Simulation summary

According to r2SCAN, a (10-10) film of MgCd2Zn3O6 (about 10 Å thick ({11-20} on the underlying hexagonal axes), with Ge for the outermost Cd) has a calculated Eg (direct) of 1.684 eV.

According to GW (G0W0@PBE), monoclinic Bi2S3 (space group C2/m) has a calculated energy gap of 1.15 eV. As measured, Bi2S3 (phase not stated) has a band gap of 1.3 eV (direct, approximate).

At the r2SCAN level, the point defect Hf(Sc) in monoclinic ordered Sc0.25In0.75N (space group Pm) (1 in 4) shows a lattice parameter along the a axis of 5.669 Å, a b-axis length of 3.558 Å, a lattice constant c of 6.137 Å, an average bond length at the dopant site (4 nearest neighbors) of 2.064 Å and a change in average atomic volume of 0.818 %.

At the optB88-vdW level, orthorhombic Hf2CSi (space group Pmc21) shows a density of states within about 0.4 eV of the Fermi energy of 0.276 states/eV per atom.

According to r2SCAN+D3(BJ), a sheet of β-GaS (space group P63/mmc) (1 layer) has an electron band mass of 0.52 m_0.

According to PBEsol, monoclinic ScLuLa2O6 (space group Pm) has a formation energy per atom of -3.52 eV atom⁻¹.

At the PBE level, a (100) slab of CaN2 (about 9 Å thick, with Sr for the outermost Ca) shows a WF of 2.19 eV.

According to LDA, a nanosheet of monoclinic MoNbS4 (space group C2/m) (2 layers) has a WF of 6.28 eV.

According to MACE-MPA-0 (machine-learned potential), the point defect V(N)^{0} (site 4 of 8) in monoclinic ordered Ge0.5Si2.5N4 (space group Pm) (28-atom cell, from the pure elements) has a ΔEf of 2.85 eV.

According to RPBE, the point defect Bi(Si) in B27 TiSi (1 in 16) (remark: doubtful: it includes the strain energy of another functional's geometry) has a ΔE_sub of 3.50 eV.

According to PBEsol, hexagonal HfN(11-20) surface (space group P63mc) (6.9 Å film) has a calculated energy gap of 0.00 eV. Experimentally, bulk HfN (Fm-3m) has a band gap of 0 eV (a metal, no gap).

At the PBEsol level, ThCr2Si2-type Ru2BaAs2(101) surface (7.8 Å film) shows a WF of 4.22 eV.